DFT results

AuGaSeTe (space group P6̄m2, No. 187), cell parameters taken from InGaSeTe
functional: DFT (LDA)
average DOS within approximately ±0.2 eV of the Fermi level: 0.377 states/eV per atom

GeNa₂NiO₄ (space group P3̄m1, No. 164)
functional: DFT-PBEsol
volume: 13 Å3/atom

silver nickel chromium oxide Ag₃Ni₃CrO₈ (space group R3̄m, No. 166)
functional: PBE+U
unit-cell edge length a: 5.950 Å
c-axis length: 18.52 Å

rock salt yttrium monotelluride (space group Fm3̄m, No. 225)
functional: DFT (LDA)
volume: 27 Å3/atom
measured: volume 28.57 Å³/atom (diffraction)

C₂PbSi₂Sn (space group P3m1, No. 156), uniaxial strain ε = -2.4% along [0001]
functional: rev-vdW-DF2
unit-cell edge length a: 3.164 Å
c-axis length: 22.61 Å
crystal density: 6.880 g/cm3
average nearest-neighbor distance: 2.119 Å
shortest Sn–neighbor distance in the first coordination shell: 2.252 Å
distance from Sn to its farthest first-shell neighbor: 2.332 Å

iridium nickel arsenide IrNiAs (space group P4/nmm, No. 129)
functional: PET-OMat-S (machine-learned potential)
stiffness matrix element C44: 42.83 GPa
ν_VRH: 0.388
longitudinal wave velocity of the polycrystalline aggregate: 4.532 km/s
S-wave velocity of the polycrystalline material: 1.937 km/s
Debye temperature from elastic constants: 273.2 K

tungsten(VI) oxide (WO₃) (space group Cmcm, No. 63)
functional: optB88-vdW
volume: 16 Å3/atom
measured: WO3 (P21/c): volume 13.22 Å³/atom (diffraction)

potassium lithium niobium oxide KLiNb₂O₆ (space group C2, No. 5), +2.4% (001) biaxial strain, out-of-plane dimension fixed
functional: PET-MAD-S 1.6 (machine-learned potential)
strain energy: 11.22 meV/atom
average in-plane stress (tensile positive): 5.133 GPa